compound & space group & system & method & remark & result & experimental value \\
\hline
AuCuSn2 & P-3m1, #164 & (10-10) plane strained biaxially by +1.5% & revPBE+D3(BJ) & - & electronic density of states near the Fermi level (within about 0.2 eV) 0.325 states/eV per atom; average electron speed at the Fermi level 11.18 10⁵ m/s; strain-induced change in total energy 3.081 meV/atom; half-trace of the in-plane stress tensor (compression negative) 1.651 GPa & - \\
RuMo2Si6 & P-3m1, #164 & under 1.5 GPa & r2SCAN & - & electronic density of states near the Fermi level (within about 0.2 eV) 0.511 states/eV per atom & - \\
Fe2S3 (diiron trisulfide) & R-3c, #167 & (0001) plane strained biaxially by +1.6% & PBE & doubtful & electronic density of states near the Fermi level (within about 0.2 eV) 0.347 states/eV per atom; strain-induced change in total energy 5.645 meV/atom & - \\
HgPBr & Cm & +1.5% biaxial strain in the (001) plane, other dimensions held & PBE+D3(BJ) & - & electronic density of states near the Fermi level (within about 0.2 eV) 0.096 states/eV per atom; strain-induced change in total energy 3.467 meV/atom; half-trace of the in-plane stress tensor (compression negative) 1.332 GPa & - \\
ReSeTe & - & freestanding sheet & rSCAN & - & electronic density of states near the Fermi level (within about 0.2 eV) 0.660 states/eV per atom & - \\
SrCaAl2O6 & P4/mmm, #123 & -1.5% [001] uniaxial strain & LDA & - & electronic density of states near the Fermi level (within about 0.2 eV) 0.641 states/eV per atom & - \\
InGaCuO4 & R3m, #160 & - & PBEsol & - & electronic density of states near the Fermi level (within about 0.2 eV) 0.334 states/eV per atom; spin polarisation near the Fermi level -84.08 %; largest local magnetic moment (spin contribution) 0.594 μ_B & - \\
ZnSnS2 & Pmm2, #25 & - & PW91 & - & electronic density of states near the Fermi level (within about 0.2 eV) 0.177 states/eV per atom; average electron speed at the Fermi level 5.850 10⁵ m/s & - \\
O'3-sodium nickel dioxide & - & - & WC & - & electronic density of states near the Fermi level (within about 0.2 eV) 0.160 states/eV per atom; average electron speed at the Fermi level 1.352 10⁵ m/s; spin polarisation near the Fermi level 92.67 %; largest local magnetic moment (spin contribution) 0.727 μ_B & ordered moment 1 μB (monoclinic Jahn-Teller distorted layered structure, powder, for Ni, neutron diffraction) \\
RuRh & C2 & -1% biaxial strain in the (010) plane & LDA & - & electronic density of states near the Fermi level (within about 0.2 eV) 0.929 states/eV per atom & - \\
KLaCr2O6 & P4/mmm, #123 & under 4 GPa & PBEsol & - & electronic density of states near the Fermi level (within about 0.2 eV) 0.515 states/eV per atom; spin polarisation near the Fermi level 98.14 %; largest local magnetic moment (spin contribution) 1.891 μ_B & - \\
Ni6SiTe2 & I4mm & - & r²SCAN+rVV10 & - & electronic density of states near the Fermi level (within about 0.2 eV) 0.556 states/eV per atom & - \\
WN (tungsten mononitride) & P63mc, #186 & - & WC & - & electronic density of states near the Fermi level (within about 0.2 eV) 0.685 states/eV per atom; average electron speed at the Fermi level 3.944 10⁵ m/s & - \\
Mn4AuZn3 & P4/mmm, #123 & -0.5% [100] uniaxial strain & PBE & - & electronic density of states near the Fermi level (within about 0.2 eV) 0.610 states/eV per atom; spin polarisation near the Fermi level -33.92 %; largest local magnetic moment (spin contribution) 3.631 μ_B; strain-induced change in total energy 0.045 meV/atom; uniaxial tensile stress (negative in compression) -0.115 GPa & - \\
Hf2ZrNiSi4 & Pm, #6 & +2% [010] uniaxial strain & r2SCAN & - & electronic density of states near the Fermi level (within about 0.2 eV) 0.450 states/eV per atom; strain-induced change in total energy 2.692 meV/atom; uniaxial tensile stress (negative in compression) 2.786 GPa & - \\
Hf2Ti3N5 & I4/mmm, #139 & - & PBEsol & - & electronic density of states near the Fermi level (within about 0.2 eV) 0.402 states/eV per atom & - \\
Ti2AlN & P63/mmc, #194 & - & PW91 & - & electronic density of states near the Fermi level (within about 0.2 eV) 0.480 states/eV per atom & - \\
Nb4AsP3 & C2 & +0.8% biaxial strain in the (001) plane & PBEsol & - & electronic density of states near the Fermi level (within about 0.2 eV) 0.124 states/eV per atom; strain-induced change in total energy 2.593 meV/atom; half-trace of the in-plane stress tensor (compression negative) 3.462 GPa & - \\
Ni3Cu3Sn2 & Pm & +4.5% shear strain between [010] and [001] & PBE & - & electronic density of states near the Fermi level (within about 0.2 eV) 0.490 states/eV per atom & - \\
Ni3Ag2CuSn2 & Pmm2, #25 & (001) biaxial strain, ε∥ = +3%, ε⊥ = 0 & LAK & - & electronic density of states near the Fermi level (within about 0.2 eV) 0.515 states/eV per atom & - \\
ErRh3C & Pm-3m & - & PBE & - & electronic density of states near the Fermi level (within about 0.2 eV) 3.872 states/eV per atom; spin polarisation near the Fermi level -91.15 %; largest local magnetic moment (spin contribution) 2.639 μ_B & - \\
CdHgO2 & P4/mmm, #123 & (001) plane strained biaxially by +2.4% & PBEsol & - & electronic density of states near the Fermi level (within about 0.2 eV) 0.152 states/eV per atom; average electron speed at the Fermi level 4.017 10⁵ m/s; strain-induced change in total energy 5.650 meV/atom; half-trace of the in-plane stress tensor (compression negative) 2.921 GPa & - \\
LuCo3B2 & P6/mmm, #191 & - & WC & - & electronic density of states near the Fermi level (within about 0.2 eV) 0.572 states/eV per atom & - \\
C15 MgCu2 & - & under 20 GPa & PW91 & - & electronic density of states near the Fermi level (within about 0.2 eV) 0.405 states/eV per atom & - \\